Computed values

## rocksalt TiC (Fm-3m, no. 225)
DFT-r2SCAN results
shear modulus: 193 GPa
Young modulus: 466 GPa
measured: shear modulus 182 GPa (isotropic average of measured elastic constants), Young's modulus 448 GPa (bulk value)